Computed values

Within DFT (PBEsol), BiFeO3 (bismuth iron oxide) (R3c, no. 161) (+1% biaxial strain in the (0001) plane) (remark: not the ground state) is found to have a unit cell dimension a of 5.514 Å, a lattice parameter c of 13.25 Å, a density of 8.934 g/cc, a mean NN distance of 2.039 Å, a d_min(Bi–first shell) of 2.374 Å and a maximum first-shell bond length around bismuth of 2.443 Å. When unstrained BiFeO3 (rhombohedral R3c) is measured, a = 5.58, c = 13.874 Å (powder, XRD Rietveld). When unstrained BiFeO3 (perovskite, R3c) is measured, the density is 8.331 g/cm³ (from unit-cell volume).

Within DFT (PBEsol), CsCl-type SiCo (Pm-3m) (remark: without LO-TO splitting) is found to have a highest Γ-point phonon frequency of 283 cm⁻¹. Experimentally, SiCo (P213) has a highest zone-centre phonon of 420 cm⁻¹ (single crystal, infrared reflectivity).

Within DFT (PBEsol), Sb2S (Cmce, no. 64) (at 6 GPa) is found to have a cell volume per atom of 22.2 A^3/atom.

Within DFT (PBEsol), Mg3Zn2Cd3S8 (Pm) is found to have an electron band mass of 0.18 m0.

Within r2SCAN meta-GGA, LuIn3 (Pm-3m) (remark: without LO-TO splitting) is found to have a highest Γ-point phonon frequency of 140 cm⁻¹.

ZrSnO4 (P-3m1) (-0.75% biaxial strain in the (0001) plane) was studied in HSE06@PBE, where its computed energy band gap equals 3.77 eV.

CaLaPd4As4 (C2/m) was studied in SevenNet-l3i5 (machine-learned potential), where its E_f equals -0.84 eV atom⁻¹.

Within DFT (PBEsol), Mo2Zr2C3N (R-3m, no. 166) is found to have a density of 7.811 g/cc, a mean NN distance of 2.214 Å, a unit cell dimension a of 3.172 Å, a lattice parameter c of 31.06 Å and a mean bond length between the Mo site and its 6 nearest neighbours of 2.189 Å.

Ge3Sn (P21/m) was studied in PET-OMAD-S (machine-learned potential), where its cell volume per atom equals 25.6 A^3/atom.

ordered Ga0.5Al0.5N (P-4m2, no. 115) was studied in DFT (PBEsol), where its lowest optical phonon frequency at Γ (imaginary shown as negative) equals 161.0 cm⁻¹, its ε_∞ (isotropic average) equals 5.190, its mean long-wavelength refractive index equals 2.278 and its Δn (n_e − n_o) equals -0.004. When Ga0.5Al0.5N (alloy, P63mc) is measured, the electronic permittivity is 4.4 (film, in the basal plane, infrared ellipsometry).

Within Tersoff (force field), ordered Si0.125Ge0.875 (Pmm2, no. 25) (+1% biaxial strain in the (100) plane) is found to have an energy relative to the unstrained structure of 2.440 meV per atom and a mean biaxial stress (tension positive) of 1.727 GPa.

Within r2SCAN meta-GGA, SiO2 (Cc) is found to have an electron band mass of 0.55 m0. Measurements on SiO2 (amorphous) find an electron mass of 0.5 m_e (film, tunnelling effective mass, thermally grown thin oxide, Fowler-Nordheim tunnelling).

Within r2SCAN+SOC, Ti6AlN7 (C2/m, no. 12) is found to have an electronic density of states near the Fermi level (within about 0.4 eV) of 0.346 states/eV per atom.

ordered ReS0.5Se1.5 (P3m1, no. 156) was studied in DFT (PBE), where its electronic density of states near the Fermi level (within about 0.2 eV) equals 0.710 states/eV per atom.

LaAsO3 (P2_1/m, no. 11) was studied in MACE-MPA-0 (machine-learned potential) (remark: without LO-TO splitting), where its highest Γ-point phonon frequency equals 698 cm⁻¹.

Within MACE-MPA-0 (machine-learned potential), Pb2HfRuO6 (Fm-3m, no. 225) (+1.5% uniaxial strain along [110]) is found to have a cell volume per atom of 13.6 A^3/atom.

Within WC, NaLaZr2O6 (Imm2) (-1% uniaxial strain along [010]) is found to have a computed minimum direct band gap of 3.805 eV.

MgO (magnesium monoxide) (+2% biaxial strain in the (001) plane) was studied in r2SCAN meta-GGA, where its electron band mass equals 0.36 m0.

ScAlO3 (scandium orthoaluminate) (Pm-3m, no. 221) was studied in r2SCAN meta-GGA, where its computed minimum direct band gap equals 2.674 eV.

Within EAM (force field), Ni3Fe (Pmmn) (+1% biaxial strain in the (001) plane) is found to have an energy relative to the unstrained structure of 2.551 meV per atom and a mean biaxial stress (tension positive) of 3.683 GPa.

Within r2SCAN+D3(BJ)-ATM, YScSi2O7 (C2, no. 5) is found to have an ε_∞ (isotropic average) of 3.217 and a mean long-wavelength refractive index of 1.794.

half-Heusler MgNiBi (F-43m) was studied in optB86b-vdW, where its E_f equals -0.22 eV atom⁻¹.

Within r2SCAN meta-GGA, beta-tin elemental silicon (-2.4% uniaxial strain along [110]) is found to have a lowest optical phonon frequency at Γ (imaginary shown as negative) of 138.7 cm⁻¹.

AuCu3Sn4 (P-6m2, no. 187) (+1.8% shear strain between [1-100] and [0001]) was studied in DFT (PBEsol), where its mean NN distance equals 2.596 Å, its d_min(Au–first shell) equals 2.647 Å and its maximum first-shell bond length around gold equals 2.835 Å.

Within DFT (PBE), ordered Mo0.5W0.5Se3 (P4mm, no. 99) is found to have a cell volume per atom of 37.6 A^3/atom.

Within DFT (PBEsol), Ba2CdGeO5 (Pmm2, no. 25) is found to have an electronic density of states near the Fermi level (within about 0.2 eV) of 0.151 states/eV per atom.

CoCuSi2As2 (R3m, no. 160) was studied in AM05 (remark: doubtful: it includes the strain energy of another functional's geometry), where its E_f equals -0.03 eV atom⁻¹.

Within DFT (PBEsol), ZrMoN2 (P4/mmm, no. 123) is found to have an elastic stiffness constant C13 of 134.4 GPa, an elastic stiffness constant C33 of 625.2 GPa, an elastic stiffness constant C44 of 90.54 GPa, a Hill-averaged Poisson ratio of 0.318, a longitudinal sound speed in the polycrystalline material of 7.586 km s⁻¹ and a speed of sound (shear waves, polycrystal) of 3.920 km s⁻¹.

Within MACE-MPA-0 (machine-learned potential), ordered Sn0.5Ge0.25Si0.25O2 (Pmmm, no. 47) (+3% shear strain between [010] and [100]) is found to have an energy relative to the unstrained structure of 4.073 meV per atom and a shear component of the stress tensor of 4.025 GPa.

Within DFT (PBE), Ru2Ge3 (I4/mmm) is found to have a magnetization M of 0.20 μ_B/atom.

Within DFT (PBE), Pt3Ge (C2/m, no. 12) is found to have a cell volume per atom of 15.8 A^3/atom.

Within r2SCAN+D3(BJ), AlB7N8 (Cm) is found to have a cell volume per atom of 9.6 A^3/atom.